Computed values

[G₀W₀@HSE06] Mg4VO5 in I4/mmm, start: HSE06: G0W0 quasiparticle band gap with an HSE06 starting point = 3.46 eV, minimum spin-conserving direct band gap (HSE06+G0W0) = 4.70 eV, energy separation between spin-up and spin-down conduction band minima from one-shot GW on HSE06 = 0.00 eV, exchange splitting of the valence band maximum from G0W0 on top of HSE06 = 0.00 eV
[DFT-r2SCAN] gallium vanadate (GaVO4) in Cmcm, spin-unpolarized: cell volume per atom = 11.4 Å³/atom
[r2SCAN+rVV10] Ca5Bi2Se2S6 in P-3m1: net spin moment = 0.00 μ_B/atom
[r2SCAN+DMFT at 600 K with J = 0.2 eV] AlRu2O6 in P4_2/mnm, j: 0.2, double counting: following, bands: r2scan, kelvin: 600: percentage of magnetic-ion-derived states at the poorer edge of the DMFT gap Eg, reported as 0 if Eg is zero or set by a wide band = 0.00 %
[DFT-HSE06] X2-Sc2SiO5 in C2/c: theoretical energy band gap = 6.43 eV
[DFT-r2SCAN] Mg2Cd3TeS4 in P2_1: theoretical density = 4.10 g/cm³, decomposition energy (negative if stable) = 44 meV atom⁻¹, E_coh per atom = 3.14 eV atom⁻¹
[DFT-HSE06] BaSi6ON8 in Imm2: theoretical energy band gap = 5.62 eV
[r2SCAN+U] NiAsO3 in P1: maximum local moment m_max = 1.68 μB, volume magnetization μ0M = 0.00 T, energy of the lowest non-ferromagnetic order relative to the ferromagnetic state = -1.6 meV per magnetic atom
[r2SCAN+DMFT at 600 K with a fixed double counting] Ti4Cu2O in Fd-3m, double counting: fixed, kelvin: 600: percentage of magnetic-ion-derived states at the poorer edge of the DMFT gap Eg, reported as 0 if Eg is zero or set by a wide band = 0.00 %
[DFT-r2SCAN] ZnAlSbTe in R3m: theoretical density = 4.88 g/cm³, decomposition energy (negative if stable) = 9 meV atom⁻¹, E_coh per atom = 2.88 eV atom⁻¹
[DFT-r2SCAN] tin(IV) sulfide (SnS2) in Fd-3m, (210) face: surface energy per unit area = 0.37 J/m^2
[DFT-r2SCAN] Ti2Si in I4/mcm: energy released on H2 uptake = 1.81 eV per molecule, first-step H2 uptake by mass = 0.81 %
[DFT-r2SCAN] LaPdAu in Cmcm: enthalpy of formation = -0.86 eV atom⁻¹
[r2SCAN+DMFT at 600 K with a fixed double counting, paramagnetic] Ti5ON4 in Immm: DMFT bandgap Eg in the PM phase = 0.0 eV, ratio of the DMFT effective mass to the band mass = 1.25, DMFT Sommerfeld coefficient per mole of formula units = 14.4 mJ/(mol K²), instantaneous local moment (DFT+DMFT) = 1.456 μB, long-lived local magnetic moment (DMFT) = 0.16 μB
[DFT-r2SCAN] LiI in P63mc: bulk modulus B = 16 GPa [measured: LiI (NaCl structure, Fm-3m): bulk modulus 17.26 GPa (ultrasonic)]
[DFT-r2SCAN] MnPd3O8 in P2/m: cell volume per atom = 10.1 Å³/atom
[derived from G₀W₀@HSE06] BaLa2PtO5 in P4/mbm: G₀W₀ quasiparticle gap opening relative to HSE06 = 0.58 eV
[DFT-r2SCAN] V2RuB2 in Cmmm: enthalpy of formation = -0.72 eV atom⁻¹
[DFT-r2SCAN] Ti3Zn2Ga in Cmmm: cell volume per atom = 15.5 Å³/atom
[DFT-r2SCAN] MnGaGe in P4/nmm: maximum local moment m_max = 3.43 μB, volume magnetization μ0M = 0.00 T, absolute value of the spin polarization at EF = 0.00 %, energy of the lowest non-ferromagnetic order relative to the ferromagnetic state = -19.5 meV per magnetic atom [measured: ordered moment 1.66 μB (Cu2Sb type, for Mn, M(I) site), saturation magnetisation 0.417 T (293 K)]
[DFT-r2SCAN] Li2SrSiTe4 in I-42m, (100) face: ionization energy = 5.83 eV
[DFT-r2SCAN] Nb3SeS3 in P2_1/m: net spin moment = 0.00 μ_B/atom
[DFT-r2SCAN] MgGa in I4_1/a: net spin moment = 0.00 μ_B/atom
[the RPA on formation and cohesion (on r2SCAN's orbitals)] RaSbO2Cl in Cmcm: E_coh (RPA) = 4.33 eV atom⁻¹, formation energy E_f at the RPA level = -2.289 eV atom⁻¹
[diffusion Monte Carlo on cohesion (with LDA's fixed nodes)] ordered BeTe0.5Se0.5 in R3m: DMC atomization energy per atom = 3.63 eV atom⁻¹
[DFT-r2SCAN] Ti5GeSi2 in Cmcm: cell volume per atom = 15.6 Å³/atom
[r2SCAN+rVV10] C5H10N2F2 in C2/c: cell volume per atom = 8.0 Å³/atom [measured: volume 8.59 Å³/atom (100 K, diffraction)]
[DFT-r2SCAN] IrSn2 in Fm-3m, (110) face: surface energy per unit area = 0.97 J/m^2
[DFT-r2SCAN] Sr2BeN2 in C2/m: shear modulus = 24 GPa, Young's modulus = 64 GPa
[the RPA on formation and cohesion (on r2SCAN's orbitals)] Ti4Al3 in P6/mmm (remark: from hcp Ti): formation energy E_f at the RPA level = -0.345 eV atom⁻¹
[r2SCAN+rVV10] HgGeS in P2_1/m, (20-1) face: surface energy per unit area = 0.28 J/m^2
[r2SCAN+rVV10] phosphoryl bromide (POBr3) in Pnma, (121) face: surface energy per unit area = 0.13 J/m^2